DFT results

formula & symmetry & case & functional & remark & volume [Å3/atom] & experiment \\
\hline
C15 V$_{2}$Ta & Fd-3m, No. 227 & +1.6% uniaxial strain along [111] & PET-OMat-S (machine-learned potential) & - & 15.2 & unstrained V2Ta (Fd-3m): volume 15.29 Å³/atom (diffraction) \\
GaZnS$_{2}$Cl & P2/m, No. 10 & at 1.5 GPa & PBE & - & 20.5 & - \\
rock-salt NaF & Fm-3m & - & PBE+D4 & - & 12.8 & volume 12.44 Å³/atom (303 K, diffraction) \\
B1 yttrium monosulphide & - & - & CHGNet 0.3.0 (machine-learned potential) & - & 21.3 & volume 20.65 Å³/atom (diffraction) \\
tin(IV) oxide (SnO$_{2}$) & P6$_{2}$22, No. 180 & - & PBEsol & - & 22.7 & SnO2 (P42/mnm): volume 11.91 Å³/atom (diffraction) \\
HfTi3N4 & C2/m & -2% biaxial strain in the (100) plane & r2SCAN & - & 9.8 & - \\
M'-YTaO4 & P2/c & - & PET-OMAD-S (machine-learned potential) & - & 12.1 & volume 12.22 Å³/atom (diffraction) \\
AlB$_{2}$N$_{2}$P & P3m1, No. 156 & - & PBE & - & 9.7 & - \\
AsBrNa4 & I4/mmm & -3% biaxial strain in the (001) plane & PBE & - & 27.5 & - \\
dialuminium titanium pentaoxide (Al$_{2}$TiO$_{5}$) & Cmc2$_{1}$, No. 36 & +2% uniaxial strain along [010] & PET-MAD-S 1.6 (machine-learned potential) & - & 10.3 & - \\
CuPt-ordered GaP$_{0.5}$As$_{0.5}$ & - & - & PET-OMAD-S+D3(BJ) (machine-learned potential) & - & 20.7 & - \\
PbSnSe2 & R-3m & +3.6% uniaxial strain along [11-20] & r2SCAN & - & 28.8 & - \\
Ti$_{3}$ZrSi$_{3}$Ge & Pm, No. 6 & +0.8% biaxial strain in the (001) plane & PBEsol & - & 15.7 & - \\
face-centered cubic palladium & - & - & rSCAN & - & 15.0 & volume 14.71 Å³/atom (diffraction) \\
Al$_{5}$PtCo$_{2}$Ru$_{2}$ & P4mm, No. 99 & +2.4% uniaxial strain along [001] & PBE & - & 13.2 & - \\
CoNiRu & P3m1, No. 156 & - & PBEsol & doubtful & 11.6 & - \\